DFT results

[DFT-PBE] monoclinic HfZrMg4O8 (C2/m, monoclinic): V/N = 12 A^3/atom
[PET-OMAD-S (machine-learned potential)] tetragonal VAlO4 (I4_1/a, tetragonal): frequency of the lowest Γ-point optical mode (negative values denote imaginary frequencies) = 60.26 1/cm
[hybrid DFT (HSE06)] orthorhombic PbCsClI2 (Pmmm, orthorhombic), P = 1 GPa: calculated band gap E_g = 3.1 eV
[PW91] tetragonal InNiSi (I4mm, tetragonal): formation energy per atom = 0.0 eV/atom
[PBE+D3(BJ)] 1T-HfS2 (P-3m1), +2% uniaxial strain along [1-100], other dimensions held: total (electronic + ionic) dielectric constant = 30; vs lab value: unstrained HfS2 (P-3m1): static permittivity = 23.1 (in the basal plane, infrared reflectivity)
[MACE-MPA-0 (machine-learned potential)] Hf4MoN5 (R-3m): V/N = 11 A^3/atom
[DFT-PBE] hexagonal Ni2Pd2GeSi (P-6, hexagonal), under +1.8% shear between [0001] and [1-100]: density of states N(E) averaged over approximately E_F ± 0.4 eV = 0.287 states/eV per atom, E(ε) − E(0) = 1.190 meV/atom, shear stress τ = 1.593 GPa
[DFT-PBEsol] TaNbSe2S2I4, sheet, +3% uniaxial strain in its plane, at right angles to a shortest lattice vector: electron affinity (EA) = 3.8 eV
[rSCAN] monoclinic GaIn5P3As3 (Cm, monoclinic): calculated minimum direct energy gap = 0.606 eV
[DFT-PBE] monoclinic AlGaPSb (Pm, monoclinic) (remark: doubtful: the gap is so narrow that the bands may be inverted): m_e* = 0.07 m_0
[DFT-PBE] rhombohedral NbTaLi2O6 (R3, rhombohedral), +4.5% (0001) biaxial strain, out-of-plane dimension fixed: calculated minimum direct energy gap = 3.952 eV
[GFN1-xTB (tight binding)] trigonal CuI (P3m1, trigonal) (remark: doubtful: it relaxed to a cell whose proportions differ from the given one's by over 8%): energy relative to wurtzite = 147.3 meV/atom
[PET-OMAD-S (machine-learned potential)] rhombohedral GeSi5C5Sn (R3, rhombohedral), (0001) plane strained biaxially by -2%: V/N = 12 A^3/atom
[PBE+D4] rhombohedral ordered Cd0.5Zn0.5O (R3m, rhombohedral), (11-20) plane strained biaxially by +0.5%: V/N = 14 A^3/atom
[WC] rhombohedral AlLuO3 (R3c, rhombohedral): m_e* = 0.38 m_0
[RPBE] SnZrSe4, 2D sheet, isotropic in-plane strain of -1.2%: density of states N(E) averaged over approximately E_F ± 0.2 eV = 0.192 states/eV per atom
[PBE+D3(BJ)] BC8 Ge, P = 8 GPa: V/N = 19 A^3/atom; vs lab value: Ge (Fd-3m) at ambient pressure: volume = 22.63 Å³/atom (298 K, diffraction)
[DFT (LDA)] beta-Cu2HgI4 (I-42m), +2.4% biaxial strain in the (100) plane: hole effective mass (harmonic mean over directions) = 0.367 m_0, E(ε) − E(0) = 2.212 meV/atom, mean in-plane stress (negative in compression) = 0.467 GPa
[DFT-PBEsol] MgZn3S2Se2 (Cm): formation energy per atom = -0.8 eV/atom
[HSE06@PBE] CsTlF3 (Fm-3m): calculated band gap E_g = 2.8 eV
[PBE+D3(BJ)] NbMo2WS8 (P-6m2) (remark: doubtful): density of states N(E) averaged over approximately E_F ± 0.4 eV = 0.189 states/eV per atom
[rev-vdW-DF2] hcp Zn: density of states N(E) averaged over approximately E_F ± 0.2 eV = 0.195 states/eV per atom, average Fermi velocity = 14.05 10⁵ m/s, direction-averaged Drude plasma frequency = 9.133 eV, bare in-plane plasma frequency ω_p,ab = 8.561 eV, ħω_p,c = 10.18 eV, orientationally averaged ρλ figure of merit = 9.263 10⁻¹⁶ Ω m²; vs lab value: plasma energy = 10 eV, plasma energy = 10.01 eV
[HSE06@PBE] monoclinic Ta2O5 (Cm, monoclinic): calculated minimum direct energy gap = 4.991 eV; vs lab value: Ta2O5 (Amm2): band gap = 4.0 eV (powder, diffuse reflectance)
[DFT-PBE] La3Si2N3O4 (Immm), +1.5% biaxial strain in the (001) plane: m_e* = 0.50 m_0
[GFN1-xTB (tight binding)] rhombohedral VTi3C2N2 (R-3m, rhombohedral), [0001] axis strained uniaxially by -1.6%: V/N = 9 A^3/atom
[PW91] Al3As2Sb (P3m1), +1.5% uniaxial strain along [0001], other dimensions held: calculated minimum direct energy gap = 0.567 eV
[GLLB-SC] orthorhombic SnZnP2 (Fdd2, orthorhombic), ordered, space group I-4: calculated band gap E_g = 1.8 eV; vs lab value: SnZnP2 (I-42d): band gap = 1.66 eV (298 K, direct)
[SevenNet-0 (machine-learned potential)] monoclinic Sn2Cu5Pd (Pm, monoclinic): formation energy per atom = -0.1 eV/atom
[DFT (r2SCAN)] monoclinic SiO2 (C2, monoclinic): calculated band gap E_g = 6.4 eV; vs lab value: SiO2 (phase not stated): band gap = 9.0 eV (300 K)
[PET-MAD-S 1.6+D3(BJ) (machine-learned potential)] BiTe (P-3m1), -2% biaxial strain in the (0001) plane: E(ε) − E(0) = 4.368 meV/atom, mean in-plane stress (negative in compression) = -1.004 GPa
[PBEsol+D3(BJ)] tetragonal InLaN2 (P4/mmm, tetragonal): density of states N(E) averaged over approximately E_F ± 0.2 eV = 0.322 states/eV per atom, average Fermi velocity = 3.100 10⁵ m/s
[DFT-PBEsol] monoclinic AlInO3 (Cm, monoclinic): calculated band gap E_g = 1.8 eV